DFT results

| Crystal | Space group | Case | Functional | Result | lab value |
|---|---|---|---|---|---|
| Cu2O | Pn-3m | - | BLYP | volume 13.9 Å³ per atom | volume = 12.96 Å³/atom (diffraction) |
| Al₄CuIrRu₂ | Pmmm | (100)-plane biaxial strain: +2.25%, cell clamped out of plane | PBE | mean distance to the nearest neighbour 2.609 Å; shortest distance from Cu to its first shell of neighbours 2.637 Å; longest distance from Cu to its first shell of neighbours 3.046 Å | - |
| BiSbSeTe2 | P21/m | +1.6% biaxial strain in the (010) plane | PBE+D3(BJ) | lowest optical phonon at the zone centre (negative if imaginary) 37.88 cm⁻¹ | - |
| alpha′-Ag₃In | Pm3̄m | - | r²SCAN | transverse speed of sound in a polycrystal 1.550 km/s; elastic Debye temperature 197.4 K | - |
| Na2TaNbO6 | R3 | -0.75% biaxial strain in the (0001) plane | PET-OMat-S (machine-learned potential) | lowest optical phonon at the zone centre (negative if imaginary) 132.3 cm⁻¹ | - |
| Co4NiGe | P-6m2 | at 2.5 GPa | r²SCAN | change in volume -1.266 % | - |
| B₂CoFeNi₂ | Fmm2 | applied [100]–[010] shear of +0.75% | LDA | magnetic moment 0.57 μB per atom | - |
| TaW₂ | I4/mmm | - | EAM (force field) | volume 16.4 Å³ per atom | - |